Li₂AgSb (space group #216) by r²SCAN+rVV10 → formation energy -0.49 eV per atom
CsInSi7Te12 (space group P1) by DFT-HSE06 → net magnetic moment 0.00 μB per atom
LiGeAsO₅ (space group #2), temperature: 300 by DFT-HSE06 → lattice thermal conductivity in its best direction at 300 K by the Boltzmann equation in HSE06 23.59 W/(m K), mean lattice thermal conductivity with one isotope of each element at 300 K by the Boltzmann equation in HSE06 17.08 W/(m K), share of the heat-carrying phonons' scattering that is by four-phonon collisions at 300 K by the Boltzmann equation in HSE06 4.5 %, free path beyond which half of the heat is carried at 300 K by the Boltzmann equation in HSE06 76.8 nm, lattice thermal conductivity along a at 300 K by the Boltzmann equation in HSE06 23.54 W/(m K), lattice thermal conductivity along b at 300 K by the Boltzmann equation in HSE06 23.55 W/(m K)
Au₃Sn₂Ge₃As₆ (space group #217) by DFT-HSE06 → calculated band gap 0.26 eV
HfCoAs (space group F-43m) by DFT-r2SCAN → shear modulus 93 GPa, Young's modulus 236 GPa
Cs₁₄Rb₄O₇ (space group #147), (011̄1) surface plane by r²SCAN+rVV10 (remark: perhaps lowered by a distortion) → surface energy 0.19 J/m²
Ti₃Nb₂C₃N₂ (space group #186) by DFT-r2SCAN → formation energy -1.22 eV per atom
Zn₂(BF₄)As (space group #9) by DFT-HSE06 → calculated least direct gap 3.86 eV, calculated band gap with spin-orbit coupling 3.58 eV
La3Y9Sc7Ga12SbO48 (space group R3) by DFT-r2SCAN → calculated band gap 2.08 eV
LuGa3 (space group Pm-3m) by DFT-r2SCAN → resistivity at 300 K 12.6 μΩ cm [observed: resistivity = 11.2 μΩ cm (AuCu3 type, single crystal, 300 K, four-probe dc)]
Ba4Al4Ge3Si (space group P63/mmc) by r²SCAN+rVV10 → volume 27.9 Å³ per atom
Rb₃BaBi₄O₁₂ (space group #123) by r²SCAN+rVV10 → plasma frequency along a 3.00 eV, plasma frequency along b 3.00 eV, plasma frequency along c 2.56 eV, highest plasma frequency of any direction 3.00 eV
wurtzite-derived BeSiN₂, (120) surface plane by DFT-r2SCAN → surface energy 2.52 J/m²
Hf5AuBi2 (space group I4/mcm) by r²SCAN, with independent particles → film's extinction coefficient k at 193 nm 2.46, film's refractive index n at 193 nm 2.12, thickness for an optical density of 3 at 193 nm 43 nm
Al₃BC (space group #62) by HSEsol → formation energy -0.17 eV per atom
BaMgAsH (space group #129) by DFT-r2SCAN → volume 23.2 Å³ per atom
Bi₃NbO₇ (space group #2), (001) surface plane by DFT-r2SCAN → surface energy 0.60 J/m²
LaZn₂Ga₂ (space group #139), spin-orbit: if heavy by DFT-r2SCAN → phonon-limited resistivity at 300 K along the best direction in r2SCAN, with any correction for spin-orbit coupling 13.08 μΩ cm, ratio of the highest to the lowest resistivity by direction in r2SCAN, with any correction for spin-orbit coupling 1.17, phonon-limited resistivity at 77 K by Ziman's formula in r2SCAN, with any correction for spin-orbit coupling 2.51 μΩ cm, rise of the phonon-limited resistivity with temperature at 300 K in r2SCAN, with any correction for spin-orbit coupling 0.353 % per K, Drude lifetime of the electrons at 300 K in r2SCAN, with any correction for spin-orbit coupling 13.4 fs, plasma energy in r2SCAN, with any correction for spin-orbit coupling 5.16 eV
SbBrF₂ (space group #14) by r²SCAN+D4 → net magnetic moment 0.00 μB per atom
Fe₂OsBe₂Si₃ (space group #123) by DFT-r2SCAN → formation energy -0.27 eV per atom
YBi₆S₄ (space group #166) by DFT-r2SCAN → shear modulus 8 GPa, Young's modulus 22 GPa
beta-Y2Si2O7 (space group C2/m), temperature: 300 by DFT-r2SCAN → lattice thermal conductivity in its best direction at 300 K by the Boltzmann equation in r2SCAN 10.87 W/(m K), mean lattice thermal conductivity with one isotope of each element at 300 K by the Boltzmann equation in r2SCAN 8.53 W/(m K), share of the heat-carrying phonons' scattering that is by four-phonon collisions at 300 K by the Boltzmann equation in r2SCAN 14.3 %, free path beyond which half of the heat is carried at 300 K by the Boltzmann equation in r2SCAN 40.6 nm, lattice thermal conductivity along a at 300 K by the Boltzmann equation in r2SCAN 10.81 W/(m K), lattice thermal conductivity along b at 300 K by the Boltzmann equation in r2SCAN 6.32 W/(m K) [observed: thermal conductivity = 6.3 W/(m K) (polycrystal, 295 K, steady-state thermoreflectance)]
double perovskite Sr₂FeMoO₆ (space group #87) by DFT-r2SCAN → least plasma energy over polarisations 2.85 eV, ratio of the second-greatest to the greatest of the three principal plasma energies 0.98, share of sunlight that a flat surface absorbs 73 %, transmittance of daylight through a film 200 nm thick 37 %, plasmonic quality −ε1/ε2 at 555 nm 0.00, reflectance at 555 nm 14 %
Sr₈Be₂GeSi₅O₁₆(BO₃)₄ (space group #3) by DFT-HSE06 → calculated least direct gap 6.31 eV